When YIG (space group #230) is calculated with HSEsol, the spin moment at the Fe site is 3.99 μB. In the lab, Y3Fe5O12 (Ia-3d) shows an ordered moment of 3.75 μB (garnet, for Fe, octahedral (a) site, polarized neutron diffraction). We ran r2SCAN0 on calcite-type iron borate (space group #167) and found that its spin moment at the Fe site is 4.17 μB. As measured, it has an ordered moment of 4.7 μB (for Fe, at 77 K). We ran HSE06+D3 on lawrencite (ferrous chloride) (remark: D3 may have made this false) and found that its spin moment at the Fe site is 3.60 μB. In the lab, it shows an ordered moment of 4.4 μB (hexagonal, for Fe, neutron diffraction). When orthorhombic holmium orthoferrite is calculated with PBE+D3 (remark: 4f moments left out), the spin moment at the Fe site is 3.50 μB. Experiment gives it an ordered moment of 4.6 μB (for Fe, neutron diffraction). We ran revPBE+D3 on Ba2BiFeS5 (space group #62) and found that its spin moment at the Fe site is 3.22 μB. In the lab, it shows an ordered moment of 3.78 μB (orthorhombic Pnma, for Fe, neutron powder diffraction). We ran rev-vdW-DF2 on iron(II) bromide (space group #164) and found that its spin moment at the Fe site is 3.45 μB. In experiments on FeBr2 (P-3m1), the ordered moment is 4.2 μB (for Fe, 4.2 K). When Fe2VSn (space group #225) is calculated with r2SCAN+D3, the spin moment at the Fe site is 2.14 μB and the spin moment at the V site is 0.00 μB. When XA-type Fe2CoSi is calculated with rVV10, the spin moment at the Fe site is 2.60 μB and the spin moment at the Co site is 1.08 μB. We ran r2SCAN+U on kieserite-type FeSO4·H2O and found that its spin moment at the Fe site is 3.47 μB. When triiron aluminide (space group #225) is calculated with RPBE, the spin moment at the Fe site is 2.45 μB. When it is measured, the ordered moment is 2.14 μB (ordered bcc, for Fe, Fe site with eight Fe neighbours). When L12 FePd3 (space group #221) is calculated with LAK, the spin moment at the Fe site is 3.66 μB and the spin moment at the Pd site is 0.37 μB. Experiment gives it an ordered moment of 2.72 μB (Cu3Au type, for Fe, ordered state) and an ordered moment of 0.51 μB (Cu3Au type, for Pd, 300 K, neutron diffraction and magnetization). We ran PBEsol on marcasite-type FeSe2 (space group Pnnm) and found that its spin moment at the Fe site is 0.00 μB.